First-principles data

compound	space group	case	theory	result	measured
SrPtZnAl2	I4mm	-	SCAN	DOS near E_F (about ±0.2 eV) 0.504 states/eV per atom	-
intermetallic TiPd₂	I4/mmm, tetragonal	-3% uniaxial strain along [001]	LDA+SOC	DOS near E_F (about ±0.2 eV) 0.718 states/eV per atom; average v_F 3.097 10⁵ m/s	-
AuAsTe	Cm, monoclinic	-	optB88-vdW	DOS near E_F (about ±0.2 eV) 0.349 states/eV per atom	-
intermetallic ScRhAu₄	C2/m, monoclinic	-	HSE06 hybrid DFT	DOS near E_F (about ±0.2 eV) 0.395 states/eV per atom	-
ScNi5	F-43m	+1.6% biaxial strain in the (111) plane	rSCAN	DOS near E_F (about ±0.2 eV) 1.363 states/eV per atom	-
intermetallic Ti₂CuPd₅	I4/mmm, tetragonal	-3.6% biaxial strain in the (001) plane	PBEsol+SOC	DOS near E_F (about ±0.2 eV) 1.006 states/eV per atom; largest local spin magnetic moment μ_spin 0.429 μ_B; largest single-atom μ_orb (magnitude) 0.003 μ_B	-
Ti2CuAl3	R-3m	+2.25% biaxial strain in the (11-20) plane, other dimensions held	PBEsol+SOC	DOS near E_F (about ±0.2 eV) 0.961 states/eV per atom; largest local spin magnetic moment μ_spin 0.253 μ_B; largest single-atom μ_orb (magnitude) 0.004 μ_B	-
intermetallic Ta₃Cr	P4/mmm, tetragonal	-1% biaxial strain in the (100) plane	r²SCAN+SOC	DOS near E_F (about ±0.2 eV) 1.193 states/eV per atom; average v_F 4.245 10⁵ m/s; energy relative to the unstrained structure 2.059 meV/atom; average of the two in-plane principal stresses (tension taken as positive) -2.211 GPa	-
dicobalt boride	C2/m, monoclinic	-	DFT (PBEsol)	DOS near E_F (about ±0.2 eV) 1.091 states/eV per atom; spin polarization near E_F -55.16 %; G_Hill 97.98 GPa; VRH Young's modulus 262.6 GPa; largest local spin magnetic moment μ_spin 1.034 μ_B; polycrystalline Poisson's ratio ν (Hill average) 0.340	Co2B (tetragonal CuAl2-type, I4/mcm): ordered moment 0.8 μB (for Co)
intermetallic AlRuGa	Pmmm, orthorhombic	-	HSE06 hybrid DFT	DOS near E_F (about ±0.2 eV) 0.277 states/eV per atom; average v_F 10.30 10⁵ m/s; G_Hill 79.66 GPa; VRH Young's modulus 202.5 GPa; polycrystalline Poisson's ratio ν (Hill average) 0.271; longitudinal sound speed in the polycrystalline material 6.193 km/s	-
yttrium tantalum germanide YTa₂Ge₂	I4/mmm, tetragonal	-	DFT (PBEsol)	DOS near E_F (about ±0.2 eV) 0.293 states/eV per atom; direction-averaged ω_p 4.231 eV; bare in-plane plasma frequency ω_p,ab 4.730 eV; intraband plasma energy for polarisation parallel to the c axis 2.992 eV; ρ_0λ averaged over transport directions 18.77 10⁻¹⁶ Ω m²; basal-plane resistivity scaling figure of merit (ρ_0λ) 15.70 10⁻¹⁶ Ω m²	-
Fe3PtNi2	Cmmm	-	DFT (PBEsol)	DOS near E_F (about ±0.2 eV) 0.621 states/eV per atom; spin polarization near E_F -37.66 %; G_Hill 105.1 GPa; VRH Young's modulus 272.2 GPa; largest local spin magnetic moment μ_spin 2.739 μ_B; polycrystalline Poisson's ratio ν (Hill average) 0.295	-
intermetallic LuMo₅	P4/mmm, tetragonal	+1% uniaxial strain along [100]	optB88-vdW	DOS near E_F (about ±0.2 eV) 0.789 states/eV per atom; energy relative to the unstrained structure 1.340 meV/atom; applied uniaxial stress (σ > 0 for tension) 2.682 GPa	-
lanthanum oxide La₄O	Pm-3m, cubic	-	WC	DOS near E_F (about ±0.2 eV) 1.225 states/eV per atom	-
intermetallic RuRh₃	P-6m2, hexagonal	-	r2SCAN meta-GGA	DOS near E_F (about ±0.2 eV) 1.313 states/eV per atom; average v_F 4.152 10⁵ m/s	-
intermetallic MgHfAu₂	Fm-3m, cubic	-	r2SCAN meta-GGA	DOS near E_F (about ±0.2 eV) 0.467 states/eV per atom; average v_F 7.028 10⁵ m/s; G_Hill 39.36 GPa; VRH Young's modulus 107.7 GPa; elastic stiffness constant C11 165.5 GPa; elastic stiffness constant C12 121.4 GPa	-
strontium cobalt oxide Sr₂Co₃O₅	Immm, orthorhombic	-	mBEEF	DOS near E_F (about ±0.2 eV) 0.583 states/eV per atom; spin polarization near E_F -72.66 %; largest local spin magnetic moment μ_spin 2.482 μ_B	-
La2AuGe	Fm-3m	-	mBEEF	DOS near E_F (about ±0.2 eV) 1.224 states/eV per atom; average v_F 2.537 10⁵ m/s	-
D022 VNi₃	-	-	BLYP	DOS near E_F (about ±0.2 eV) 0.763 states/eV per atom; average v_F 2.531 10⁵ m/s	-
Sc3RhNi2	P4/mmm	-	r2SCAN meta-GGA	DOS near E_F (about ±0.2 eV) 0.557 states/eV per atom	-
manganese iron germanide Mn₂FeGe	F-43m, cubic	-	HSE12	DOS near E_F (about ±0.2 eV) 0.364 states/eV per atom; spin polarization near E_F -54.78 %; largest local spin magnetic moment μ_spin 4.334 μ_B	-
zirconium platinum germanide ZrPtGe	P-6m2, hexagonal	-	TM	DOS near E_F (about ±0.2 eV) 0.372 states/eV per atom; average v_F 5.443 10⁵ m/s; total-energy difference E − E_F-43m -40.07 meV/atom	-
intermetallic Cd₄Bi	P-3m1, trigonal	-	HSE06 hybrid DFT	DOS near E_F (about ±0.2 eV) 0.350 states/eV per atom	-
yttrium carbide Y₅C	R-3m, rhombohedral	on the lattice of La5C	HISS	DOS near E_F (about ±0.2 eV) 1.160 states/eV per atom	-